DFT results

According to MS0, Nb$_{3}$Ni$_{2}$ (P6$_{3}$/mmc) has a mean atomic volume of 16.2 Å³/atom.
According to DFT (PBEsol), Cd$_{6}$Co (R$\bar{3}$) has a mean atomic volume of 18.5 Å³/atom.
According to PET-OMat-S (machine-learned potential), CaSc$_{2}$O$_{4}$ (calcium scandate) (Pnma) has a mean atomic volume of 12.0 Å³/atom. Experiment gives it a volume of 11.80 Å³/atom (diffraction).
At the r2SCAN meta-GGA level, Pt2Al (Pnma) shows a mean atomic volume of 14.6 Å³/atom.
According to r2SCAN meta-GGA, Mg$_{3}$Si$_{2}$GeP$_{6}$ (C2) has a mean atomic volume of 21.2 Å³/atom.
According to HSE06 hybrid DFT, ScPd$_{2}$ (Fd$\bar{3}$m) has a mean atomic volume of 17.3 Å³/atom.
At the vdW-DF3-opt2 level, LaVGeN (P4/nmm) shows a mean atomic volume of 16.7 Å³/atom.
According to r2SCAN meta-GGA, NbWPt6 (P4/mmm) has a mean atomic volume of 15.5 Å³/atom.
According to r2SCAN+rVV10+SOC, Si5H10N2Te2 (C2/c) (at 6 GPa) has a mean atomic volume of 11.8 Å³/atom.
At the SOGGA11 level, Ni$_{4}$BiSn$_{2}$Sb (I4/mmm) shows a mean atomic volume of 19.5 Å³/atom.
At the r2SCAN meta-GGA level, Rh$_{8}$Co (I4/mmm) (at 4 GPa) shows a mean atomic volume of 13.3 Å³/atom.
According to DFT (PBEsol), La$_{2}$CoIr$_{3}$B$_{4}$C$_{2}$ (P$\bar{4}$m2) has a mean atomic volume of 12.5 Å³/atom.